{"formula": "Ba8Sb10O27", "sg": "#148", "xc": "Meep, on r2SCAN", "extinction ratio of the wire-grid polariser at a wavelength of 248 nm [dB]": 14.5, "optical transmission through the wire-grid polarizer (WGP) at 248 nm [%]": 58}
{"formula": "MnNiP", "sg": "#62", "xc": "DFT (r2SCAN)", "D_calc [g/cm3]": 6.72, "formation energy ΔEcp relative to the most competing phases [meV per atom]": -60, "E_coh [eV atom⁻¹]": 4.40, "electronic DOS g(EF) [per eV per atom]": 0.42}
{"formula": "SiNCl", "sg": "#29", "xc": "HSE06 with spin-orbit coupling", "difference between the minimum direct gap and the fundamental gap (HSE06+SOC) [eV]": 0.00, "overall proportion of VBM spin polarization along one axis from HSE06 [%]": 100, "ΔE_valley (VBM, HSE06) [meV]": 0.000, "relative weight of the Rashba component in the HSE06 conduction-band-edge spin texture [%]": 0.00, "HSE06 Rashba fraction of the VBM spin texture [%]": 50}
{"formula": "AgHg2GaSe4", "sg": "#121", "xc": "hybrid DFT (HSE06)", "calculated VBM–CBM gap [eV]": 0.55}
{"formula": "La2NiZn", "sg": "#11", "xc": "isotropic Eliashberg theory in r2SCAN", "isotropic Migdal–Eliashberg critical temperature [K]": 1.6}
{"formula": "Y6WO12", "sg": "R-3", "xc": "r2SCAN+rVV10", "formation energy [eV atom⁻¹]": -3.69, "experiment": "formation enthalpy = -6694 kJ/mol"}
{"formula": "chromium aluminium carbide MAX phase", "case": "(10-11) facet, nonmagnetic calculation", "xc": "DFT (PBEsol)", "E_surf [J/m²]": 2.52}
{"formula": "ScHf5N5", "sg": "#160", "xc": "DFT (r2SCAN)", "formation energy [eV atom⁻¹]": -1.84}
{"formula": "RbCO2N4", "sg": "#2", "xc": "hybrid DFT (HSE06)", "formation energy [eV atom⁻¹]": -0.10}
{"formula": "KCrSnS4", "sg": "#6", "xc": "hybrid DFT (HSE06)", "calculated smallest direct band-gap energy Eg,dir [eV]": 2.36}
{"formula": "AgSe2", "sg": "#58", "case": "temperature: 300", "xc": "PET-MAD, anharmonic (SCPH), static frequency at 300 K, on a structure that the potential relaxed and DFT didn't", "static-limit frequency of the softest q = 0 optical phonon at room temperature from SCPH with a machine-learned force field [cm-1]": 36}
{"formula": "Bi2MgTe4", "sg": "#166", "xc": "r2SCAN's bands fitted to HSE06's (with spin-orbit coupling)", "E_CBM − E_VBM of the bands used (HSE06+SOC) [eV]": 0.23}
{"formula": "RaGe6N8", "sg": "#44", "xc": "DFT (r2SCAN)", "D_calc [g/cm3]": 6.11, "formation energy ΔEcp relative to the most competing phases [meV per atom]": -46, "E_coh [eV atom⁻¹]": 4.55}
{"formula": "LuBiO3", "sg": "#161", "xc": "DFT (r2SCAN)", "V/N [Å³/atom]": 15.2}
{"formula": "Zr10Sn3Bi3", "sg": "#189", "xc": "r2SCAN+rVV10", "net magnetization [Bohr magnetons per atom]": 0.00}
{"formula": "Li2SrSiO4", "sg": "I-42m", "xc": "DFT (r2SCAN)", "calculated VBM–CBM gap [eV]": 5.93}
{"formula": "Rh2In5", "sg": "#12", "case": "(11-3) facet", "xc": "r2SCAN+rVV10", "work function [eV]": 4.25}
{"formula": "CoPt3O6", "sg": "#65", "case": "temperature: 300, mass of: Co, mass: 236.0", "xc": "Boltzmann equation in r2SCAN, with Co's mass set to 236", "remark": "without scattering by spins", "r2SCAN lattice thermal conductivity κ_lat in the b direction at room temperature from the Boltzmann transport equation with one element's mass altered [W/mK]": 11.47, "r²SCAN Boltzmann transport lattice thermal conductivity κ_lat along c at room temperature with an artificial mass for one element [W/mK]": 23.53}
{"formula": "BiAlTeO6", "sg": "#149", "xc": "DFT (r2SCAN)", "shear modulus G [GPa]": 77, "Young's modulus E [GPa]": 199}
{"formula": "Ag7Sn", "sg": "#187", "xc": "DFT (PBEsol)", "shear modulus G [GPa]": 32, "Young's modulus E [GPa]": 87}
{"formula": "MnWO4", "sg": "P2/c", "xc": "DFT (r2SCAN)", "V/N [Å³/atom]": 11.4, "experiment": "volume = 11.50 Å³/atom (diffraction)"}
{"formula": "K2BaSnTe4", "sg": "#121", "xc": "r2SCAN with the gap of HSE06, with independent particles", "maximum principal long-wavelength index of refraction": 2.53, "single-oscillator energy E0 [eV]": 4.4}
{"formula": "beta-cadmium(II) oxalate", "xc": "r2SCAN+rVV10", "D_calc [g/cm3]": 4.16, "formation energy ΔEcp relative to the most competing phases [meV per atom]": 88, "E_coh [eV atom⁻¹]": 5.33}
{"formula": "Sr2HfO4", "sg": "#138", "xc": "an optimally tuned hybrid with spin-orbit coupling", "calculated VBM–CBM gap [eV]": 6.32}
{"formula": "Co5Ru2Si", "sg": "#55", "xc": "DFT (r2SCAN)", "shear modulus G [GPa]": 85, "Young's modulus E [GPa]": 225}
{"formula": "Mn2TaSe6", "sg": "#12", "xc": "DFT (r2SCAN)", "V/N [Å³/atom]": 22.0}
{"formula": "TiNb3C4", "sg": "#166", "xc": "DFT (r2SCAN)", "K0 [GPa]": 299}
{"formula": "Sc2SbS", "sg": "#62", "case": "(101) facet", "xc": "r2SCAN+rVV10", "work function [eV]": 3.75}
{"formula": "ScHf3Si4", "sg": "#6", "case": "(012) facet", "xc": "DFT (r2SCAN)", "E_surf [J/m²]": 1.53}
{"formula": "bcc elemental iron", "sg": "#229", "case": "(100) facet", "xc": "DFT (r2SCAN)", "E_surf [J/m²]": 2.35, "experiment": "Fe (δ, Im-3m): mean surface energy = 1.91 J/m² (at melting point, in argon, zero creep)"}
{"formula": "Pa2Co6B", "sg": "#225", "case": "(111) facet", "xc": "DFT (r2SCAN)", "E_surf [J/m²]": 1.89}
{"formula": "Ba2CdTe3", "sg": "#62", "xc": "r2SCAN+rVV10", "D_calc [g/cm3]": 5.70, "formation energy ΔEcp relative to the most competing phases [meV per atom]": -7, "E_coh [eV atom⁻¹]": 3.80}